Computed values

Crystal; Space group; Theory; Volume [Å³ per atom]; experiment
GeO4Ti; I41md; r2SCAN; 9.9; -
Cd3Ga2Te6 (cadmium gallium telluride); C2; r2SCAN; 33.6; -
paraelectric lithium tantalate; -; r²SCAN+U; 10.6; LiTaO3 (R3c): volume 10.57 Å³/atom (293 K, diffraction)
TiFeSb; F-43m; r2SCAN; 18.0; -
TmNiGa; Pnma; r2SCAN; 17.0; -
SrRu2B2 (strontium ruthenium boride); Fddd; r2SCAN; 15.2; -
lithium cuprate; Immm; r²SCAN+U; 9.7; volume 9.85 Å³/atom (diffraction)
Zr3In intermetallic; Pm-3m; r2SCAN; 22.3; volume 22.18 Å³/atom (diffraction)
TlDySe2 (thallium dysprosium selenide); R-3m; HSE06; 29.1; -
Ti3Mn intermetallic; Fm-3m; r2SCAN; 16.5; -
FeSi-type cobalt monogermanide; -; r2SCAN; 12.1; -
ScTi5N6 (scandium titanium nitride); C2/m; r2SCAN; 9.7; -
alpha-silver gallium oxide; -; r²SCAN+rVV10; 11.8; AgGaO2 (Pna21): volume 13.59 Å³/atom (293 K, diffraction)
Li3Ca2Ni3N3; P2/m; r2SCAN; 13.4; -
vanadium dihydride; I4/mmm; r2SCAN; 6.6; VH2 (Fm-3m): volume 6.49 Å³/atom (diffraction)
KCdGeAs2; P-1; r²SCAN+rVV10; 25.9; volume 26.13 Å³/atom (173 K, diffraction)
MgP10Si7; P1; r2SCAN; 20.9; -
KAgNi2F6 (potassium silver nickel fluoride); P4/mmm; r²SCAN+U; 12.6; -
Th4Ni2C5 (thorium nickel carbide); P2/m; r2SCAN; 15.9; -
tin disulfide; Fd-3m; HSE06; 23.6; -
KMgBO3; P213; r2SCAN; 13.2; volume 13.30 Å³/atom (295 K, diffraction)
Rb2PbO2 (rubidium lead oxide); P-1; r²SCAN+rVV10; 24.5; -
FeLi3O5Si; Pna21; r²SCAN+U; 10.3; -
V6O11 (vanadium oxide); P-1; HSE06; 10.0; volume 10.00 Å³/atom (diffraction)
SrB2S4; P21/c; r2SCAN; 19.0; volume 18.67 Å³/atom (diffraction)
quadruple perovskite Cu3Mn4O12Th; -; r2SCAN; 9.9; volume 9.96 Å³/atom (diffraction)
AsBrF8O; Pna21; r²SCAN+rVV10; 13.9; -
V8Mn2Fe intermetallic; C2/m; r2SCAN; 12.5; -
FeMn2O24P6Ti3; R3; HSE06; 12.4; -
Bi2IInSe4; C2/m; r²SCAN+rVV10; 28.8; -
SrPd2Zn3 intermetallic; P6/mmm; r2SCAN; 18.3; -
CrBrCl2; C2/m; r²SCAN+rVV10; 23.6; -